At the HSE06 level, Hf₅Co (P4/mmm, no. 123) shows a lowest ω_opt(Γ) (< 0 if imaginary) of 52.72 1/cm.
At the vdW-DF3-opt2 level, AuAg₃ (I4/mmm, no. 139) ((001) biaxial strain, ε = -3%) shows a lowest ω_opt(Γ) (< 0 if imaginary) of 88.98 1/cm.
According to r²SCAN+D3(BJ), 2H-WSe₂ (P6₃/mmc, no. 194) (ε_[112̄0] = +3%, uniaxial) has a lowest ω_opt(Γ) (< 0 if imaginary) of 21.44 1/cm, a lattice thermal conductivity at room temperature, averaged over x, y and z of 36.63 W m-1 K-1, a lattice thermal conductivity κ⊥ (normal to c) at room temperature of 53.77 W m-1 K-1, a c-axis lattice thermal conductivity at room temperature of 2.351 W m-1 K-1 and an average lattice thermal conductivity of the isotopically pure crystal at room temperature of 39.30 W m-1 K-1. Experiment gives unstrained WSe2 (P63/mmc) a thermal conductivity of 40 W/(m K) (in the basal plane, 295 K, time-domain thermoreflectance) and a thermal conductivity of 2.45 W/(m K) (along c, 295 K, time-domain thermoreflectance).
At the r²SCAN level, SnGeSi₄ (P3m1, no. 156) (at a pressure of 1 GPa) shows a lowest ω_opt(Γ) (< 0 if imaginary) of 63.30 1/cm, a lattice thermal conductivity at room temperature, averaged over x, y and z of 50.58 W m-1 K-1, a lattice thermal conductivity κ⊥ (normal to c) at room temperature of 57.80 W m-1 K-1, a c-axis lattice thermal conductivity at room temperature of 36.12 W m-1 K-1 and an average lattice thermal conductivity of the isotopically pure crystal at room temperature of 60.88 W m-1 K-1.
According to PBEsol, ordered Cd₀.₇₅Mg₀.₂₅Se (I4̄2m, no. 121) has a lowest ω_opt(Γ) (< 0 if imaginary) of 45.22 1/cm.
According to HSE06, IrCu₂Al (I4/mmm, no. 139) has a lowest ω_opt(Γ) (< 0 if imaginary) of 135.0 1/cm.
According to r²SCAN, ordered In₀.₅Ga₀.₅S (I4/mcm, no. 140) has a lowest ω_opt(Γ) (< 0 if imaginary) of 48.70 1/cm.
At the r²SCAN level, Hg₄Zn₃Se₂Te₅ (R3m, no. 160) ((112̄0) biaxial strain, ε = +1.6%) shows a lowest ω_opt(Γ) (< 0 if imaginary) of 15.39 1/cm.
According to PBEsol, Ba2ZnAgN (P4/mmm) has a lowest ω_opt(Γ) (< 0 if imaginary) of 38.65 1/cm.
According to HSE06+D3(BJ), Ta₂O₅ (Pmmn, no. 59) has a lowest ω_opt(Γ) (< 0 if imaginary) of 22.10 1/cm.
At the r²SCAN level, HfGeO4 (I-4m2) shows a lowest ω_opt(Γ) (< 0 if imaginary) of 142.9 1/cm, a lattice thermal conductivity at room temperature, averaged over x, y and z of 13.37 W m-1 K-1, a lattice thermal conductivity κ⊥ (normal to c) at room temperature of 14.82 W m-1 K-1 and an average lattice thermal conductivity of the isotopically pure crystal at room temperature of 13.45 W m-1 K-1.
At the HSE06 level, Zr₆Al₃CN₂ (C2/m, no. 12) shows a lowest ω_opt(Γ) (< 0 if imaginary) of 125.7 1/cm.
At the HISS+SOC level, K₂GaYO₄ (P2/m, no. 10) shows a lowest ω_opt(Γ) (< 0 if imaginary) of -63.86 1/cm.
At the PBEsol level, BaGe2O5 (C2/c) shows a lowest ω_opt(Γ) (< 0 if imaginary) of 21.90 1/cm, a one-third of the trace of the high-frequency dielectric tensor of 4.162 and a mean long-wavelength refractive index of 2.040.
At the SevenNet-l3i5 (machine-learned potential) level, AlPO3Se (P1) shows a lowest ω_opt(Γ) (< 0 if imaginary) of 50.96 1/cm.
According to r²SCAN, AgInC₄N₄ (P4̄3m, no. 215) (at a pressure of 1.5 GPa) has a lowest ω_opt(Γ) (< 0 if imaginary) of -51.69 1/cm, a one-third of the trace of the high-frequency dielectric tensor of 2.249, a mean long-wavelength refractive index of 1.500 and a refractive index difference ne − no of 0.000.